Computed values

Task: estimate the PET-OMat-S+D3(BJ) (machine-learned potential) result for HfSiO4 (Cmmm).
Answer: volume per atom 10.2 Å³/atom
Experiment gives HfSiO4 (I41/amd) a volume of 10.73 Å³/atom (diffraction).

Q: What does DFT (PBE) give for AgNiSn2 (10-10) (P-3m1) (3.6 Å thin film)?
A: The electron work function is 4.29 eV.

Q: What does PBE+D3(BJ) give for neutral interstitial Mo (Mo_i) in W2MoReS8 (Pmm2) (24-atom supercell)?
A: The largest host-atom relaxation distance is 1.172 Å.

Task: estimate the MACE-MPA-0 (machine-learned potential) result for Cu6In3Al2GaO12 (P-31m).
Answer: bulk modulus B0 129 GPa

Task: estimate the MACE-MPA-0 (machine-learned potential) result for neutral Nb on the Al site (NbAl) in AlNbO4 (I-4m2) (vs. pure elements, 30 atoms/cell).
Answer: defect formation enthalpy ΔHf 1.13 eV

Task: estimate the DFT (PBEsol) result for B1 BaSe (001) (13.1 Å thin film).
Answer: γ_surf 0.33 J/m2

Task: estimate the DFT-LDA result for the (11-20) surface of AlIr (R-3m) (7.0 Å film).
Answer: computed E_gap 0.00 eV

Q: What does PBE+D3(BJ) give for hcp Zn (0001) (P6_3/mmc) (4.9 Å thin film)?
A: The electron work function is 4.25 eV.
Experimentally, the (0001) surface of Zn (P63/mmc) has a work function of 4.26 eV ((0001) face, photoelectric).

Q: What does DFT (PBEsol) give for Ba2ZrTaO6 (Fm-3m) (remark: doubtful: the cell and its end members may not have kept one structure)?
A: The E_mix (ref. BaZrO3 and BaTaO3, both Pm-3m) is -6.903 meV per atom.

Q: What does DFT (PBE) give for neutral interstitial Pd (Pd_i) in PdAu2 (I4/mmm) (27-atom supercell)?
A: The largest host-atom relaxation distance is 1.120 Å.

Task: estimate the PBE+D3(BJ) result for 1T-TiTe2 (P-3m1).
Answer: a 3.699 Å, lattice constant c 6.379 Å, mass density 6.660 g/cm3, nearest-neighbor distance averaged over all atoms 2.748 Å and average spacing between neighboring layers 6.379 Å
As measured, it has a = 3.777, c = 6.498 Å (CdI2 type, X-ray diffraction) and a density of 6.24 g/cm³.

Task: estimate the DFT (PBE) result for Al2BP3 (Pm).
Answer: mass density 2.483 g/cm3, nearest-neighbor distance averaged over all atoms 2.162 Å, a 6.437 Å, cell parameter along the b axis 3.632 Å, lattice constant c 9.022 Å and interaxial angle β in the conventional cell 91.38 °

Q: What does DFT (PBEsol) give for a neutral vacancy (VMo) in body-centered cubic Mo (32-atom supercell)?
A: The average outward breathing displacement of the defect's nearest neighbours is -0.014 Å and the largest host-atom relaxation distance is 0.031 Å.

Task: estimate the r²SCAN+rVV10 result for the (10-10) surface of NbMo2 (P-3m1) (15.5 Å film).
Answer: average DOS within approximately ±0.2 eV of the Fermi level 0.671 states/eV per atom

Q: What does SevenNet-l3i5 (machine-learned potential) give for MgZnSc3AlO8 (R3m)?
A: The heat of formation is -2.99 eV per atom.

Q: What does DFT (PBEsol) give for Sr2MgB2S6 (C2/m)?
A: The volume per atom is 20.5 Å³/atom.

Q: What does vdW-DF-cx give for a 2D slab of Sn2AsBr (Pmn2_1) (1-layer)?
A: The IP is 5.23 eV.

Q: What does r2SCAN meta-GGA give for the (001) surface of LaNbO4 (I41/a) (5.9 Å film)?
A: The E_vac − E_CBM is 2.38 eV.

Task: estimate the DFT (PBE) result for PtNiGe2 (100) (Pmn2_1) (7.3 Å thin film).
Answer: average DOS within approximately ±0.2 eV of the Fermi level 0.516 states/eV per atom

Q: What does DFT (PBEsol) give for Pb substituting for In in Sc3InN4 (P4/mmm) (1 in 4)?
A: The substitution energy E_sub is 2.24 eV.

Q: What does MACE-MPA-0 (machine-learned potential) give for the (101) surface of Gd2BiO2 (I4/mmm) (7.4 Å film)?
A: The γ_surf is 0.76 J/m2.

Task: estimate the r2SCAN meta-GGA result for a neutral Zr vacancy in HfZr4N5 (I4/m) (30-atom cell).
Answer: average DOS within approximately ±0.4 eV of the Fermi level 0.250 states/eV per atom

Task: estimate the DFT (PBE) result for CoWP (010) (Pnma) (5.6 Å thin film).
Answer: electron work function 4.84 eV

Q: What does BLYP give for LiCu2VS4 (P-42m)?
A: The heat of formation is -0.88 eV per atom.

Q: What does PET-MAD-S 1.6 (machine-learned potential) give for Ge3C (11-20) (P3m1) (5.5 Å thin film)?
A: The γ_surf is 0.66 J/m2.

Task: estimate the TASK result for Si-site Sb (SbSi) in Be2SiGeAs4 (I-4) (1 in every 5 substituted) (remark: doubtful: the moment doesn't fit the electron count, so bands are partly filled on this k-mesh).
Answer: total magnetic moment per cell 0.854 μ_B and largest single-site spin moment (m_max) 0.070 μ_B

Task: estimate the DFT-LDA result for a 2D slab of CuPbO2 (P4mm) (1-layer).
Answer: average DOS within approximately ±0.2 eV of the Fermi level 0.233 states/eV per atom

Task: estimate the DFT (PBEsol) result for Cd4Hg2SeSTe4 (C2).
Answer: volume per atom 31.7 Å³/atom

Q: What does PET-OMAD-S (machine-learned potential) give for Sr3MgSe4 (Pm-3m) (remark: doubtful: the cell and its end members may not have kept one structure)?
A: The E_mix (ref. MgSe and SrSe, both Fm-3m) is 92.86 meV per atom.

Task: estimate the SevenNet-l3i5 (machine-learned potential) result for 3C-SiC (F-43m).
Answer: aggregate compressional wave velocity VP 10.70 km s⁻¹, polycrystalline shear wave velocity 6.276 km s⁻¹ and Debye temperature ΘD from the average sound velocity 945.9 K
As measured, it has a longitudinal speed of sound of 11.2 km/s (cubic) and a Debye temperature of 1200 K (3C, 300 K). As measured, SiC (phase not stated) has a transverse speed of sound of 7.74 km/s (ceramic, SiC-B grade, density 3.23 g/cm3).

Task: estimate the optB88-vdW result for neutral Se on the S site (SeS) in Pt5S2Se8 (P-3m1) (45-atom supercell).
Answer: average DOS within approximately ±0.4 eV of the Fermi level 0.241 states/eV per atom

Q: What does DFT (PBE) give for ScVNO (11-20) (R3m) (9.0 Å thin film) (remark: doubtful: it includes the strain energy of another functional's geometry)?
A: The γ_surf is 2.03 J/m2.